First-principles data

Formula & Space group & System & Functional & Remark & Result & experimental value \\
\hline
rhombohedral InMn$_{2}$Pd$_{4}$Sn & R$\bar{3}$m & - & PBEsol+DMFT & - & maximum long-time d-shell magnetic moment in the paramagnetic phase 3.937 μB; largest equal-time local magnetic moment of any d shell 4.021 μB & - \\
LiCrP2O7 & P21 & - & DFT-LDA & - & largest on-site spin moment 2.780 μB & - \\
tetragonal GePRu$_{2}$Y & I4mm & $\mathrm{v_{Ru}}$ (q = 0) defect, vs. pure elements, 25 atoms/cell & HSE06 hybrid DFT & doubtful: it includes the strain energy of another functional's geometry & defect formation energy 2.3 eV & - \\
tetragonal AlAuTi & I4mm & (110) facet, slab thickness = 6.2 Å & AM05 & - & work function φ 4.0 eV & - \\
trigonal I$_{6}$KMnSb & P312 & - & r2SCAN+rVV10 & doubtful & reciprocal of the direction-averaged inverse hole effective mass 2.279 m₀ & - \\
triclinic FSeTe & P$\bar{1}$ & - & SevenNet-0+D3(BJ) (machine-learned potential) & doubtful: it relaxed to a cell whose proportions differ from the given one's by over 8% & Hill shear modulus 9.31 GPa; modulus of elasticity (Hill average) 24.64 GPa; Poisson's ratio (Voigt–Reuss–Hill average) 0.323 & - \\
tetragonal Ba$_{2}$O$_{4}$Sc & I4/mmm & (100) facet, slab thickness = 10.3 Å & MACE-MPA-0 (machine-learned potential) & - & specific surface energy 0.6 J m-2 & - \\
rhombohedral Pb$_{3}$S$_{3}$SeSn & R3m & (11$\bar{2}$0) facet, slab thickness = 10.4 Å & DFT-LDA & doubtful: it includes the strain energy of another functional's geometry & specific surface energy 0.5 J m-2 & - \\
tetragonal cadmium(II) selenide & P4$_{2}$/mnm & (001) facet, slab thickness = 8.6 Å & HSEsol & - & calculated smallest direct gap 2.320 eV & bulk CdSe (P63mc): band gap 1.74 eV (300 K) \\
rhombohedral BaBiBrCa & R$\bar{3}$m & $\mathrm{v_{Bi}}$ (q = 0) defect, vs. pure elements, 32 atoms/cell & GGA-PBEsol & - & defect formation energy 3.5 eV & - \\
orthorhombic CaGa$_{2}$Ni & Cmcm & (110) facet, slab thickness = 11.2 Å & SevenNet-l3i5 (machine-learned potential) & - & specific surface energy 0.8 J m-2 & - \\
rhombohedral CrFeGeRu & R3m & $\mathrm{Ru_{Cr}}$ (q = 0) defect, 32-atom supercell & GGA-PBEsol & - & average outward relaxation of the first-neighbor shell around the defect 0.028 angstrom; largest atomic shift in the host crystal 0.050 angstrom & - \\
trigonal As$_{2}$Cu$_{2}$Y & P$\bar{3}$m1 & (11$\bar{2}$0) facet, slab thickness = 6.0 Å & GGA-PBEsol & - & specific surface energy 1.1 J m-2 & - \\
tetragonal CrMnRh$_{6}$ & P4/mmm & $\mathrm{W_{Cr}}$ defect, 1-in-4 replacement & GGA-PBEsol & - & a-axis length 5.308 angstrom; c 3.753 angstrom; average nearest-neighbor distance at the 12-coordinate dopant site 2.665 angstrom; per-atom volume change ΔV/V$_{0}$ 1.035 % & - \\
perovskite calcium metastannate & - & (100) facet, slab thickness = 5.7 Å & HSE06 hybrid DFT & - & calculated smallest direct gap 3.553 eV & - \\
TaPd2Zn & P4/mmm & (110) surface, 8.0 Å film & r2SCAN meta-GGA & - & mean distance to the closest neighbouring atom 2.662 angstrom; distance between the top and bottom atomic planes of the slab 6.234 angstrom; shortest interatomic contact 2.630 angstrom & - \\
Hg3Zn5S6Se2 & P3m1 & neutral Hg vacancy (site 1 of 3), 48-atom cell & HISS & doubtful: the moment doesn't fit the electron count, so bands are partly filled on this k-mesh & calculated max. energy gap near E$_{F}$ 0.964 eV; calculated HOMO-LUMO gap 0.000 eV; M$_{tot}$ per cell 0.999 μB; largest on-site spin moment 0.136 μB & - \\
TiTa2Ge6 & C222 & (001) surface, 20.2 Å film & PET-OMAD-S (machine-learned potential) & - & specific surface energy 1.8 J m-2 & - \\
tetragonal As$_{2}$MgNi$_{4}$ & P4$_{2}$/mnm & (001) facet, slab thickness = 5.5 Å & HSE06 hybrid DFT & - & density of states within about 0.2 eV of the Fermi energy 0.625 states/eV per atom & - \\
tetragonal Fe$_{3}$Ta$_{2}$Ti & P4/mmm & $\mathrm{Ru_{Fe}}$ defect (14-fold site), 1-in-12 replacement & r2SCAN meta-GGA & doubtful & substitution energy -1.0 eV & - \\
tetragonal BaIn$_{3}$Sr$_{2}$ & P4/mmm & (101) facet, slab thickness = 7.7 Å & HSE06 hybrid DFT & doubtful: it includes the strain energy of another functional's geometry & specific surface energy 0.6 J m-2 & - \\
monoclinic ordered MoSe$_{0.5}$Te$_{1.5}$ & C2/m & - & DFT-LDA & doubtful & electron band mass 0.57 m₀ & - \\
Zr3Pd2Al & P4/mmm & (101) surface, 11.7 Å film & GGA-PBEsol & - & density of states within about 0.2 eV of the Fermi energy 0.861 states/eV per atom & - \\
monoclinic cadmium monosulfide & Cm & - & r2SCAN meta-GGA & - & electron band mass 0.15 m₀ & CdS (P63mc): electron mass 0.21 m_e (average weighted mass) \\
tetragonal Br$_{2}$Cl$_{4}$K$_{2}$Mn & I4/mmm & (101) facet, slab thickness = 17.0 Å & HISS & - & electron affinity 6.0 eV & - \\
In4GaAsSb4 & R3m & neutral As interstitial, 30-atom cell & r2SCAN meta-GGA & doubtful: a missing or small moment may come from starting with too little spin, or none & density of states within about 0.4 eV of the Fermi energy 0.126 states/eV per atom & - \\
orthorhombic dicopper tin trisulfide & Cmc2$_{1}$ & - & MS1 & doubtful: it includes the strain energy of another functional's geometry & ΔH$_{f}$ -0.3 eV atom⁻¹ & Cu2SnS3 (phase not stated): formation enthalpy -242.6 kJ/mol (298 K, EMF) \\
Si3CSn2 & Cm & (010) surface, 5.8 Å film & MS1 & - & density of states within about 0.2 eV of the Fermi energy 0.349 states/eV per atom & - \\
rhombohedral As$_{10}$Te$_{3}$ & R$\bar{3}$m & $\mathrm{v_{As}}$ (q = 0) defect (site 1 of 5), 52-atom supercell & r2SCAN+D3(BJ) & - & average outward relaxation of the first-neighbor shell around the defect 0.060 angstrom; largest atomic shift in the host crystal 0.452 angstrom & - \\
chalcopyrite copper aluminum selenide & - & - & vdW-DF2 & - & calculated max. energy gap near E$_{F}$ 1.013 eV; calculated HOMO-LUMO gap 1.013 eV & band gap 2.65 eV \\
tetragonal magnesium thioaluminate & I$\bar{4}$2m & - & HSE06 hybrid DFT & - & ρ$_{calc}$ 2.241 g/cm3; mean distance to the closest neighbouring atom 2.293 angstrom; a-axis length 5.170 angstrom; c 11.45 angstrom; mean S–neighbor distance (3 nearest neighbors) 2.326 angstrom & - \\
In3B2PAs4 & Imm2 & (100) surface, 5.7 Å film & r2SCAN meta-GGA & - & mean distance to the closest neighbouring atom 2.290 angstrom; distance between the top and bottom atomic planes of the slab 4.795 angstrom; shortest interatomic contact 1.925 angstrom & - \\